Simulation summary

* As4Fe5Mn3 (Pm): r²SCAN net magnetic moment μ 0.1 μB/atom
* Re3RuY2 (R-3m): r²SCAN theoretical VBM–CBM gap 0.0 eV
* BiNp (P4/mmm): PBE maximum local magnetic moment 4.21 Bohr magnetons, net magnetization 0.98 T, magnitude of the spin polarisation of the Fermi-level density of states 88 %, ferromagnetic stabilization energy relative to the lowest competing magnetic order 15.4 meV per magnetic atom [measured: BiNp (Fm-3m): ordered moment = 2.48 μB (for Np, neutron diffraction)]
* WTcCl6 (C2): r2SCAN+U+rVV10 volume 23 Å³/atom
* FO2PbSc (Imma): HSE06 theoretical direct gap Eg^dir 3.85 eV
* C14 Be2V (P63/mmc): r²SCAN density ρ 3.94 g cm⁻³, energy above the lowest-energy combination of other phases -49 meV atom⁻¹, cohesive energy per atom 4.34 eV atom⁻¹, DOS(EF) 0.53 per eV per atom [measured: density = 3.834 g/cm³ (X-ray density)]
* Cs6AuO2Br (P-6m2): r²SCAN theoretical VBM–CBM gap 1.9 eV
* RbNi3S4 (P6/mmm): PBE net magnetic moment μ 0.1 μB/atom